Computed values

DFT (r2SCAN) gives AlIn2N2Sb [P3m1] a cell volume per atom of 19.1 Å^3/atom.
hybrid DFT (HSE06) predicts that HfZn2Zr [P4/mmm] has a transverse wave speed cT in a polycrystalline solid of 2.537 km/s and a ΘD (elastic) of 319.8 K.
hybrid DFT (HSE06) predicts that AgPd2Sc [P4/mmm] (in the unit cell of ScPd2Cu) has a calculated band gap Eg of 0.00 eV.
In the lab, unstrained MoS2 (R3m) shows a volume of 17.73 Å³/atom (diffraction). HSE06+D3 gives 3R-molybdenum disulphide [R3m] (under uniaxial strain of -2% in the [1-100] direction) a cell volume per atom of 17.4 Å^3/atom.